Formula, Symmetry, Case, measured, Theory, Remark, Result
Ga2AlInAsBi3, Cm, -, -, MACE-MPA-0 (machine-learned potential), -, formation energy -0.03 eV/atom
BaHoFe2O5, Pmma, -, -, r2SCAN meta-GGA, 4f levels left out, "calculated lowest unoccupied minus highest occupied band energy on the Brillouin-zone sampling grid (can exceed the band gap, 0 if smaller than 0.1 eV) 0.54 eV"
SnSi₉, "I4̄, no. 82", -, -, GFN1-xTB (tight binding), doubtful, m_e* 0.41 m₀
Cs2LiInCl6, Fm-3m, -, -, DFT (PBEsol), doubtful, m_h* (harmonic average over directions) 1.325 m₀
Pb₂TiZrO₆, "P4/mmm, no. 123", -, -, DFT (PBE), -, formation energy -2.33 eV/atom
white tin (tin), -, -, volume 27.05 Å³/atom (diffraction), r2SCAN meta-GGA, -, mean atomic volume 27.4 A^3/atom
AgCuCl2, R-3m, at 12 GPa, -, DFT (PBE), -, mean atomic volume 16.3 A^3/atom
In2AlN3, P-3m1, at 2 GPa, -, revPBE+D3(BJ), -, mean atomic volume 11.1 A^3/atom
NiBi₂HfO₆, "R3, no. 146", -, -, PBEsol+U, -, m_h* (harmonic average over directions) 1.206 m₀; maximum local spin moment 1.739 μ_B
Na₃VAs₂Cl₂, "Fmm2, no. 42", at 0.5 GPa, -, SCAN, doubtful, m_e* 1.06 m₀
Al₃P₂As, "P3m1, no. 156", +2.4% biaxial strain in the (0001) plane, -, DFT-LDA, -, m_h* (harmonic average over directions) 0.303 m₀; strain-induced change in total energy 13.24 meV atom⁻¹; ⟨σ_∥⟩ (tension positive) 4.114 GPa
CoCu₂Al, "Immm, no. 71", +0.75% biaxial strain in the (001) plane, -, EAM (force field), -, mean atomic volume 13.0 A^3/atom
LuCdGe, P63mc, -, -, PET-MAD-S 1.6 (machine-learned potential), -, lowest optical-branch frequency at the BZ center (negative for an imaginary mode) 42.18 1/cm
cristobalite-type boron phosphate, -, -, volume 10.38 Å³/atom (diffraction), MACE-MPA-0 (machine-learned potential), -, mean atomic volume 11.1 A^3/atom
InAl₂P₃, "Cmc2₁, no. 36", -, -, DFT (PBE), -, calculated density 3.221 g/cm^3; mean nearest-neighbour distance 2.411 Å; lattice constant a 11.95 Å; b 6.903 Å; cell length c 6.542 Å; P-site bond distance averaged over the first neighbor shell 2.385 Å
paraelectric lithium niobate, -, at 16 GPa, -, PBE+D2, -, m_e* 0.63 m₀
HgZnSTe, "P4̄m2, no. 115", -, -, MACE-MPA-0 (machine-learned potential), without LO-TO splitting, top zone-centre optical mode 248 1/cm
TiTaO₄, "P4̄m2, no. 115", at 16 GPa, -, HSE06 hybrid DFT, -, maximum local spin moment 0.698 μ_B
HfZrTi₂O₈, "Cmm2, no. 35", -0.5% uniaxial strain along [100], -, HSE06 hybrid DFT, -, calculated minimum direct energy gap 4.026 eV
VMoTe₂, "P3̄m1, no. 164", -, -, DFT (PBE), doubtful, mean atomic volume 21.4 A^3/atom
hcp titanium, -, at 12 GPa, Ti (P63/mmc) at ambient pressure: volume 17.66 Å³/atom (diffraction), MACE-MPA-0 (machine-learned potential), -, mean atomic volume 16.1 A^3/atom
MgCd₂ZnSe₄, "I4̄, no. 82", -, -, GLLB-SC, -, calculated minimum direct energy gap 2.281 eV
Au (gold), -, -, "volume 16.88 Å³/atom (293 K, diffraction)", EAM (force field), -, mean atomic volume 17.9 A^3/atom
CaMg₂Bi₂, "P3̄m1, no. 164", -, bulk modulus 37 GPa (synchrotron XRD in a diamond anvil cell), DFT (PBE), -, bulk modulus B_0 35 GPa